First-principles data

Formula, Space group, Functional, Cell volume per atom [Å3/atom], experiment
cubic nickel diselenide, -, "PET-OMATPES (a learned potential that was trained on r2SCAN), at its own relaxed structure and not DFT's", 18.2, volume = 17.65 Å³/atom (diffraction)
hexagonal perovskite Ba5Ta4O15, -, AM05, 14.2, "volume = 14.29 Å³/atom (298 K, diffraction)"
Cs2PdSe8, I41/acd, SCAN, 34.0, -
CsLu7Se11, Cmce, vdW-DF-cx, 27.7, "volume = 28.19 Å³/atom (293 K, diffraction)"
lithium zinc nitride, F-43m, HSE06 hybrid DFT, 9.6, volume = 9.67 Å³/atom (diffraction)
CsCl-type ScRu, -, BEEF-vdW, 16.6, volume = 16.43 Å³/atom (diffraction)
Ca5(BO3)3F, Cm, revPBE, 13.3, volume = 12.59 Å³/atom (diffraction)
CsSc(SeO3)2, Pnma, vdW-DF3-opt2, 16.9, "volume = 17.12 Å³/atom (298 K, diffraction)"